compound & space group & system & theory & remark & result & experimental value \\
\hline
Tm$_3$CdN & Pm-3m & (110) slab & DFT (r2SCAN) & - & WF 2.62 eV & - \\
Mn$_3$Pd$_7$ & Cmmm & - & DFT (r2SCAN) & - & rigidity modulus 56 GPa; elastic modulus (E) 151 GPa & - \\
Zr$_2$Al$_3$C$_4$ & P6$_3$/mmc & - & DFT (PBEsol) & - & bulk elastic modulus 200 GPa & Zr2Al3C4 (P63mc): bulk modulus = 195 GPa (ceramic) \\
Ho$_3$SnSe$_2$ & P-3m1 & - & r2SCAN+rVV10 & 4f moments left out & net spin moment 0.00 μB/atom & - \\
FeCo$_2$Sn$_2$ & Pmma & - & DFT (r2SCAN) & - & density 8.86 g cm⁻³; ΔE vs. competing phases 182 meV per atom; atomisation energy per atom 4.01 eV per atom; DOS at the Fermi level 0.57 per eV per atom & - \\
TaReAs & Pnma & - & DFT (r2SCAN) & - & density 15.56 g cm⁻³; ΔE vs. competing phases 343 meV per atom; atomisation energy per atom 6.22 eV per atom; DOS at the Fermi level 0.46 per eV per atom & - \\
YCuOSe & P4/nmm & - & HSEsol & - & net spin moment 0.00 μB/atom & - \\
Nd3Pd5Sn5 & C2/m & (100) surface & DFT (r2SCAN) & on the Nd side of (100), O next to Nd, H to Nd, Pd and Sn & r²SCAN co-adsorption energy of adjacent H$_2$O fragments -1.33 eV & - \\
Ta3Te2 & I4/mmm & (001) surface, slab: large & DFT (r2SCAN) & - & DFT-r2SCAN adsorption energy of atomic hydrogen 0.38 eV & - \\
Sc$_2$SiSe & I4$_1$/amd & - & hybrid DFT (HSE06) & - & theoretical E$_{gap}$ 0.00 eV & - \\
(NO$_2$)$_8$Tc(AsF$_6$)$_7$F$_6$ & P1 & - & r2SCAN+rVV10 & - & density 3.28 g cm⁻³; ΔE vs. competing phases -4 meV per atom; atomisation energy per atom 3.62 eV per atom & - \\
CuCd$_2$AlS$_4$ & I-42m & - & derived from HSE06, and from the study of doping limits (r2SCAN, against HSE06's band edges) & - & Fermi energy range ΔE$_F$ between the two doping limits 1.25 eV & - \\
ScGeSe$_3$ & Cmc2$_1$ & (010) slab & r2SCAN+D4 & - & WF 5.74 eV & - \\
KAg$_2$NbSe$_4$ & Ama2 & - & G₀W₀@r2SCAN (with r2SCAN's spin-orbit coupling added) & - & theoretical smallest direct gap from G0W0 with spin-orbit coupling 2.47 eV; theoretical ΔE$_g$ (direct minus fundamental, SOC-corrected G0W0) 0.00 eV & - \\
Ca2ScTaO6 & P21/c & - & a hybrid's calculation of manganese's light (HSE06 ΔSCF on r2SCAN+U's structure, scaled to measurement) & - & E$_{em}$(Mn²⁺) 1.985 eV & - \\
MnAlCl$_6$ & C2 & (11-1) slab & r2SCAN+rVV10 & - & γ$_{surf}$ 0.23 J/m² & - \\
Zn$_2$GaO$_2$N & Cmc2$_1$ & Be interstitial & a hydrogen-like model (on r2SCAN's band mass) & a hydrogen-like estimate & depth of the donor charge transition level from the CBM 0.03 eV; deepest defect level measured from the nearest band edge 0.11 eV & - \\
CuCoP$_2$O$_7$ & P1 & - & r2SCAN+U & - & net spin moment 0.00 μB/atom & - \\
RbCdGeAs2 & P-1 & - & DFT (r2SCAN) & - & rigidity modulus 16 GPa; elastic modulus (E) 40 GPa & - \\
PrMg$_3$Ni & Cmmm & - & DFT (r2SCAN) & - & formation energy from the elements -0.15 eV per atom & - \\
YSc$_5$Pd$_6$ & P4/mmm & - & DFT (r2SCAN) & - & theoretical E$_{gap}$ 0.00 eV & - \\
RbPbBr$_3$ & Pnma & - & r2SCAN+rVV10 & - & bulk elastic modulus 20 GPa & - \\
Mg$_7$Ni$_{16}$SnO$_{32}$ & I-42m & - & r2SCAN+U & the magnetic order is undecided & net spin moment 0.32 μB/atom & - \\
Cd$_5$TeSe$_4$ & R3m & - & r2SCAN+rVV10 & - & flatness of the minimum-surface-energy crystal shape 1; area-averaged γ of the equilibrium crystal shape (ECS) 0.434 J/m²; equilibrium crystal shape (ECS) sphericity Ψ 0.90 & - \\